{"formula": "CaBe2Ge2-type ThCo₂P₂", "xc": "DFT-r2SCAN", "volume [Å³ per atom]": 14.7}
{"formula": "Be₂B₂O₅", "sg": "Cmc2₁, orthorhombic", "xc": "DFT-r2SCAN", "volume [Å³ per atom]": 7.2}
{"formula": "CsTaS3", "sg": "Cmc21", "xc": "DFT-PBE", "volume [Å³ per atom]": 30.0}
{"formula": "IrSBr₅", "sg": "P-1, triclinic", "xc": "r2SCAN+rVV10", "volume [Å³ per atom]": 27.9}
{"formula": "magnesium hydroxychloride", "sg": "P2₁/m, monoclinic", "xc": "rev-vdW-DF2", "volume [Å³ per atom]": 14.1}
{"formula": "Mn₆Pd₆Ge₅", "sg": "P-62m, hexagonal", "xc": "DFT-PBE", "volume [Å³ per atom]": 15.2}
{"formula": "Pr2CoPtO6", "sg": "P21/c", "xc": "r2SCAN+U", "volume [Å³ per atom]": 12.5}
{"formula": "IrTeBr", "sg": "P-3m1, trigonal", "xc": "r2SCAN+D4", "volume [Å³ per atom]": 25.4}
{"formula": "Ba₂Co₂O₅", "sg": "Ima2, orthorhombic", "xc": "r2SCAN+U", "volume [Å³ per atom]": 14.9}
{"formula": "manganese(III) chloride", "sg": "C2/c, monoclinic", "xc": "r2SCAN+U", "volume [Å³ per atom]": 22.3}
{"formula": "TaBe₃", "sg": "R-3m, rhombohedral", "xc": "DFT-PBE", "volume [Å³ per atom]": 10.4}
{"formula": "CsCrF3", "sg": "P3121", "xc": "r2SCAN+rVV10", "volume [Å³ per atom]": 16.1}
{"formula": "Zr6H7", "sg": "R3m", "xc": "DFT-r2SCAN", "volume [Å³ per atom]": 12.5}
{"formula": "KMg₂Cd₂P₃", "sg": "R-3m, rhombohedral", "xc": "r2SCAN+rVV10", "volume [Å³ per atom]": 23.4}
{"formula": "KAu₂As₄", "sg": "I4/mmm, tetragonal", "xc": "DFT-r2SCAN", "volume [Å³ per atom]": 25.9}
{"formula": "rubidium hexaiodoplatinate", "sg": "Fm-3m, cubic", "xc": "rev-vdW-DF2", "volume [Å³ per atom]": 38.9, "experimental value": "volume 39.20 Å³/atom (diffraction)"}
{"formula": "U₃Os₃Sb₄", "sg": "I-43d, cubic", "case": "spin polarization neglected", "xc": "r2SCAN+rVV10", "volume [Å³ per atom]": 21.5}
{"formula": "arsenopyrite-type FeSbS", "xc": "DFT-PBE", "volume [Å³ per atom]": 16.7, "experimental value": "volume 16.63 Å³/atom (diffraction)"}
{"formula": "LiYAuGe2", "sg": "I-4m2", "xc": "DFT-r2SCAN", "volume [Å³ per atom]": 18.5}
{"formula": "K₂TlBiF₆", "sg": "P2₁, monoclinic", "xc": "r2SCAN+rVV10", "volume [Å³ per atom]": 19.0}
{"formula": "TlAu4I5", "sg": "Cmm2", "xc": "r2SCAN+rVV10", "volume [Å³ per atom]": 33.1}
{"formula": "ordered HfBr₀.₅Cl₂.₅", "sg": "Amm2, orthorhombic", "case": "spin polarization neglected", "xc": "r2SCAN+rVV10", "volume [Å³ per atom]": 26.6}
{"formula": "NbOBrF₂", "sg": "Pc, monoclinic", "xc": "r2SCAN+rVV10", "volume [Å³ per atom]": 18.9}
{"formula": "BaMnO4", "sg": "I41/amd", "xc": "DFT-r2SCAN", "volume [Å³ per atom]": 17.5, "experimental value": "BaMnO4 (Pnma): volume 15.10 Å³/atom (diffraction)"}